{"compound": "zinc-blende GaP", "space_group": "F-43m", "system": "(110) surface, 3.9 Å film", "method": "GGA-PBEsol", "electron affinity [eV]": 3.8, "measured": "electron affinity 3.45 eV (single crystal, (110) face, cleaved surface, approximate preliminary value, photoemission)"}
{"compound": "OS2Ti2 (11-20)", "space_group": "P-6m2", "system": "film thickness 6.7 Å", "method": "GGA-PBEsol", "work function [eV]": 4.3}
{"compound": "pyrite-type SiP2", "space_group": "Pa-3", "system": "(001) surface, 8.5 Å film", "method": "GGA-PBEsol", "surface energy [J/m²]": 0.7}
{"compound": "P-copper tungsten sulfide", "system": "2D sheet, thickness of 4 layers", "method": "HSE", "calculated band gap [eV]": 2.2, "measured": "bulk Cu2WS4 (I-42m): band gap 2.1 eV (powder, diffuse reflectance)"}
{"compound": "CoNi2Pt3", "space_group": "P4/mmm", "method": "GGA-PBEsol", "elastic constant C13 [GPa]": 194.6, "elastic constant C33 [GPa]": 327.3, "elastic constant C44 [GPa]": 137.6, "largest spin moment on one atom [μB]": 1.878, "Poisson's ratio (Hill average)": 0.306, "longitudinal speed of sound in a polycrystal [km/s]": 4.944}
{"compound": "potassium bromide", "space_group": "R-3m", "system": "Ba_{K}, 25% Ba-doped, under -2.4% (111) epitaxial strain", "method": "GGA-PBE", "lattice constant a [Å]": 4.611, "lattice constant c [Å]": 12.37, "mean distance from the doped site to its 6 nearest neighbours [Å]": 3.367}
{"compound": "CuGeN4Sc2", "space_group": "P-6m2", "method": "GGA-PBE", "density of states within about 0.2 eV of the Fermi level [states/eV per atom]": 0.439}
{"compound": "beta-silicon nitride (0001)", "system": "film thickness 4.4 Å", "method": "PBE0@PBE", "calculated band gap [eV]": 3.4, "measured": "bulk Si3N4 (Fd-3m): band gap 4.85 eV (powder, soft X-ray emission and absorption)"}
{"compound": "NiPdSi2 (110)", "space_group": "P4mm", "system": "film thickness 4.6 Å", "method": "GGA-PBEsol", "remark": "doubtful: the k-mesh, or the interpolation on it, may be too coarse", "density of states within about 0.2 eV of the Fermi level [states/eV per atom]": 0.290}
{"compound": "Li4Mn3FeAs4O16", "space_group": "Pm", "method": "HSE", "remark": "not the ground state", "largest spin moment on one atom [μB]": 4.612}
{"compound": "Al2CoMn", "space_group": "P4/mmm", "method": "revPBE", "density of states within about 0.4 eV of the Fermi level [states/eV per atom]": 0.706, "spin polarisation near the Fermi level [%]": -55.55, "largest spin moment on one atom [μB]": 1.697}
{"compound": "Hf2ReS3Se3", "system": "2D sheet", "method": "LDA", "remark": "doubtful: the cell and its end members may not have kept one structure", "energy of mixing from HfSSe and ReSSe as such sheets [meV/atom]": -40.61}
{"compound": "R-niobium(V) oxide (100)", "space_group": "C2/m", "system": "film thickness 6.4 Å", "method": "HSE06@PBE", "calculated band gap [eV]": 3.9, "measured": "bulk Nb2O5 (phase not stated): band gap 3.48 eV"}
{"compound": "CGeSiSn (11-20)", "space_group": "P3m1", "system": "film thickness 3.7 Å", "method": "PBE+D3(BJ)", "calculated band gap [eV]": 0.7}
{"compound": "diiron arsenide (001)", "space_group": "P4/nmm", "system": "film thickness 5.8 Å", "method": "GGA-PBEsol", "surface energy [J/m²]": 1.0}
{"compound": "tausonite (STO)", "system": "neutral Sr_{Ti}, 40-atom simulation cell", "method": "WC", "remark": "doubtful: the moment doesn't fit the electron count, so bands are partly filled on this k-mesh", "net spin moment of the cell [μB]": 0.667, "largest spin moment on one atom [μB]": 0.088}
{"compound": "CdI2-type tin(IV) selenide", "system": "2D sheet, thickness of 3 layers", "method": "LDA", "calculated smallest direct gap [eV]": 0.805, "measured": "bulk SnSe2 (CdI2 type, P-3m1): smallest direct gap 1.97 eV (single crystal, 77 K, allowed direct transitions, optical absorption edge)"}
{"compound": "O8Ta3Ti", "space_group": "P2/m", "method": "GGA-PBE", "formation energy [eV per atom]": -2.7}
{"compound": "AsMg3Sb", "space_group": "Pmm2", "method": "SevenNet-0 (machine-learned potential)", "volume [Å³ per atom]": 27}
{"compound": "Li", "space_group": "Im-3m", "system": "Hf substituting for Li, 1 in 54", "method": "PW91", "substitution energy [eV]": 2.1}
{"compound": "titania(B)", "system": "(001) surface, film thickness 6.3 Å", "method": "GGA-PBEsol", "ionization energy [eV]": 6.9, "measured": "TiO2 (P42/mnm): ionisation energy 7.36 eV (single crystal, (001) face, photoelectron spectroscopy)"}
{"compound": "Ga3NSb2 (100)", "space_group": "I-4m2", "system": "film thickness 7.8 Å", "method": "r²SCAN", "density of states within about 0.2 eV of the Fermi level [states/eV per atom]": 0.133}
{"compound": "MnZn", "space_group": "Pm-3m", "system": "neutral Mn_{Zn}, 32-atom simulation cell", "method": "GGA-PBEsol", "density of states within about 0.4 eV of the Fermi level [states/eV per atom]": 0.680, "spin polarisation near the Fermi level [%]": -15.78, "net spin moment of the cell [μB]": 45.89, "largest spin moment on one atom [μB]": 2.828}
{"compound": "AgCl2Na (110)", "space_group": "P4/mmm", "system": "film thickness 5.5 Å", "method": "LDA", "ionization energy [eV]": 5.6}
{"compound": "CoFe2Ni2 (110)", "space_group": "I4/mmm", "system": "film thickness 7.0 Å", "method": "r²SCAN", "remark": "doubtful: it includes the strain energy of another functional's geometry", "surface energy [J/m²]": 2.5}
{"compound": "fcc Fe", "space_group": "Fm-3m", "system": "(001) surface, 7.0 Å film", "method": "GGA-PBEsol", "remark": "not the ground state", "density of states at the Fermi level [states/eV per atom]": 0.967, "spin polarisation near the Fermi level [%]": -30.52, "largest spin moment on one atom [μB]": 2.707}
{"compound": "Hf2TaNbC4", "space_group": "C2/m", "system": "neutral C vacancy (site 4 of 4), 32-atom cell, from the pure elements", "method": "SevenNet-l3i5 (machine-learned potential)", "formation energy [eV]": 1.3}
{"compound": "thortveitite-type Mg2As2O7", "space_group": "C2/m", "system": "neutral O interstitial, 33-atom cell", "method": "GGA-PBE", "net spin moment of the cell [μB]": 2, "largest spin moment on one atom [μB]": 1.019}
{"compound": "Al3As5Ga2 (100)", "space_group": "Imm2", "system": "film thickness 6.1 Å", "method": "PBE0@PBE", "ionization energy [eV]": 6.0}
{"compound": "rock-salt cesium chloride (110)", "space_group": "Fm-3m", "system": "film thickness 7.5 Å", "method": "HSE06+D3(BJ)", "calculated smallest direct gap [eV]": 5.001, "measured": "bulk CsCl (Pm-3m): band gap 8.2 eV"}
{"compound": "Mg3O5Zn2", "space_group": "I4/mmm", "system": "neutral Zn_{Mg} (site 2 of 2), 50 atoms per supercell, pure elements as reference", "method": "WC", "remark": "doubtful: it includes the strain energy of another functional's geometry", "formation energy [eV]": 2.5}
{"compound": "AuIn2Ni3 (100)", "space_group": "I4mm", "system": "film thickness 5.8 Å", "method": "r²SCAN", "density of states within about 0.2 eV of the Fermi level [states/eV per atom]": 0.834}